ScCl$_{3}$ [R$\bar{3}$, rhombohedral], two-dimensional crystal, number of layers: 1 / LDA / conduction band minimum below the vacuum level 4.5 eV
BaNCSCl(010) [P2$_{1}$/m, monoclinic], thickness t = 9.1 Å / PBE0@PBE / conduction band minimum below the vacuum level 0.8 eV
Nb$_{2}$O$_{5}$, neutral niobium vacancy ($\mathrm{V_{Nb}}$) (5-fold site) in a sheet, 28 atoms per supercell / HSE06 (remark: doubtful) / conduction band minimum below the vacuum level 8.9 eV
beta-Ge$_{3}$N$_{4}$(0001) [P6$_{3}$/m, hexagonal], thickness t = 4.7 Å / PBE / conduction band minimum below the vacuum level 5.8 eV
alpha-GeS, two-dimensional crystal, 4L / LDA / conduction band minimum below the vacuum level 3.9 eV; vs measured: GeS (Pnma): electron affinity 4.11 eV (photoemission ionisation energy minus band gap)
ordered Ge$_{0.5}$Si$_{0.5}$O$_{2}$(110) [I4$_{1}$md, tetragonal], thickness t = 6.5 Å / LDA / conduction band minimum below the vacuum level 5.9 eV
WTiO$_{4}$(100) [Imm2, orthorhombic], thickness t = 8.0 Å / r2SCAN / conduction band minimum below the vacuum level 3.2 eV
Al$_{2}$B$_{2}$As$_{3}$Sb(010) [Cm, monoclinic], thickness t = 7.4 Å / PBEsol+D3(BJ) / conduction band minimum below the vacuum level 4.4 eV